{"formula": "pavonite (Bi₃AgS₅)", "case": "Sb_{Bi} center (site 1 of 3), substitution level 1/18", "xc": "revTPSS", "calculated max. energy gap near E_F [eV]": 0.608, "calculated energy gap between occupied and unoccupied states [eV]": 0.608, "measured": "undoped Bi3AgS5 (C2/m): band gap 0.6 eV (polycrystal, 295 K, diffuse reflectance absorption edge)"}